First-principles data

Compound & Space group & System & Theory & Remark & Result & observed \\
\hline
CaPdAl$_{2}$Ge & I4mm & - & HISS & - & calculated energy gap 0.00 eV & - \\
TaCd$_{12}$ & Im$\bar{3}$ & - & MACE-MPA-0 (machine-learned potential) & - & average volume per atom 22.8 Å^3/atom & - \\
GeCO$_{4}$ & I$\bar{4}$ & - & RPA@r2SCAN & - & formation energy -1.40 eV per atom & - \\
RuInO4 & P21/c & - & r2SCAN & - & average volume per atom 11.8 Å^3/atom & - \\
RbCdSbCl$_{6}$ & P312 & +2.4% biaxial strain in the (0001) plane & HSE06 & - & cell length a 7.101 Å; length of lattice vector c 7.011 Å; density ρ 2.887 g/cm^3; average nearest-neighbor distance ⟨d$_{NN}$⟩ 2.748 Å; shortest center-to-vertex distance in the Cl coordination polyhedron 2.671 Å; maximum first-shell Cl–neighbour separation r$_{max}$ 2.673 Å & - \\
SrTlAlSe$_{4}$ & P4/nbm & - & PBEsol & - & formation energy -0.98 eV per atom & - \\
SrZn3Ga & I4mm & +1.5% biaxial strain in the (110) plane, other dimensions held & PBEsol & - & density of electronic states g(E) within roughly 0.2 eV on either side of the Fermi level 0.458 states/eV per atom; energy relative to the unstrained structure 3.066 meV/atom; mean biaxial stress (tension positive) 1.912 GPa & - \\
MnAu$_{3}$ & I4/mmm & - & r2SCAN & not the ground state & formation energy -0.21 eV per atom & - \\
Rb$_{5}$CuBiP & R3m & - & HSE06 & - & calculated direct band gap 1.120 eV & - \\
Hf3ScP2 & P-4m2 & on the lattice of Hf3ScAs2 & HSE06 & - & calculated energy gap 0.00 eV & - \\
Zr$_{4}$Fe$_{2}$Pt$_{2}$SbAs$_{3}$ & C2 & -1.5% biaxial strain in the (100) plane & PBEsol+DMFT & - & maximum PM-phase persistent d-shell moment 0.000 μB; highest instantaneous on-site magnetic moment of the d electrons 1.668 μB & - \\
Zr$_{6}$RuGa$_{2}$ & P$\bar{6}$2m & - & LDA & - & average volume per atom 19.2 Å^3/atom & - \\
MgZn$_{2}$O$_{3}$ & P$\bar{3}$m1 & -0.8% biaxial strain in the (0001) plane & HLE16 & - & calculated energy gap 3.11 eV & MgZn2O3 (alloy, P63mc): band gap = 3.99 eV (film, optical transmission) \\
HfSe3 & P21/m & - & HSE03 & - & calculated direct band gap 1.141 eV & - \\
TaNbS$_{2}$Te$_{2}$ & P3m1 & - & LDA & - & density of electronic states g(E) within roughly 0.4 eV on either side of the Fermi level 0.744 states/eV per atom & - \\
As$_{2}$S$_{2}$Se & R3m & - & HSE06+D3 & - & cell length a 3.635 Å; length of lattice vector c 27.55 Å; density ρ 4.628 g/cm^3; average nearest-neighbor distance ⟨d$_{NN}$⟩ 2.550 Å; shortest center-to-vertex distance in the Se coordination polyhedron 2.568 Å; maximum first-shell Se–neighbour separation r$_{max}$ 2.568 Å & - \\